1. C4H12Br4CuN2 (C2/c), at 6 GPa: SevenNet-0+D3(BJ) (machine-learned potential) (remark: doubtful: it relaxed to a cell whose proportions differ from the given one's by over 8%) atomic volume 10 Å^3/atom
2. CsCuNpS3 (Cmcm), +1% strain applied along the [010] axis: CHGNet 0.3.0 (machine-learned potential) atomic volume 26 Å^3/atom [experiment: unstrained CsCuNpS3 (Cmcm): volume = 25.55 Å³/atom (100 K, diffraction)]
3. Hf3Mn2Si4 (C2/m): r2SCAN meta-GGA atomic volume 15 Å^3/atom
4. AlGa2N4Sc (Pm), at 4 GPa: r2SCAN meta-GGA atomic volume 12 Å^3/atom
5. TaTiW2 (P4/mmm): PET-OMat-S (machine-learned potential) atomic volume 17 Å^3/atom
6. F5Pb2Rb (I4/mmm): r2SCAN+rVV10 atomic volume 18 Å^3/atom
7. Mg4Nb2Se9 (P63/m): HSE06 hybrid DFT atomic volume 24 Å^3/atom
8. Ba3CaO8Rh2 (P-3m1): MACE-MPA-0 (machine-learned potential) atomic volume 17 Å^3/atom
9. Hf3SnSe3Te5 (P3m1), at 3 GPa: r2SCAN+D3(BJ) atomic volume 27 Å^3/atom
10. In2NiPd (Pmmm), ordered P4/mmm structure: DFT (PBEsol) atomic volume 16 Å^3/atom
11. Cl2HY (P6_3/mmc), -0.5% strain applied along the [1-100] axis: HSE06+D3(BJ) atomic volume 19 Å^3/atom
12. Ca2Au2AsSb (P3m1): MACE-MPA-0 (machine-learned potential) atomic volume 24 Å^3/atom
13. Pt (Im-3m): DFT (PBEsol) atomic volume 15 Å^3/atom [experiment: Pt (Fm-3m): volume = 15.08 Å³/atom (diffraction)]
14. NbP2 (C2/m): r2SCAN meta-GGA atomic volume 16 Å^3/atom
15. BeZn5Se2Te4 (P3m1): r2SCAN meta-GGA atomic volume 26 Å^3/atom
16. NiPdSr2Te4 (C2/m): PET-OMat-S (machine-learned potential) atomic volume 31 Å^3/atom